Computed values

In the lab, As1 Ge1 (monoclinic layered, C2/m) shows a band gap of 0.8 eV (single crystal, 77 K, scanning tunnelling spectroscopy). At the HSE06+D3 level, As1 Ge1 [P63/mmc] shows a computed band gap of 0.00 eV. At the HSE06 level, As7 Ge1 Si8 [P2/m] shows a computed band gap of 1.91 eV. At the r2SCAN level, Cr1 O12 V7 [R3] shows a computed band gap of 0.00 eV. According to HSE06, SrCaZr2O6 [Pmc21] has a computed band gap of 5.49 eV.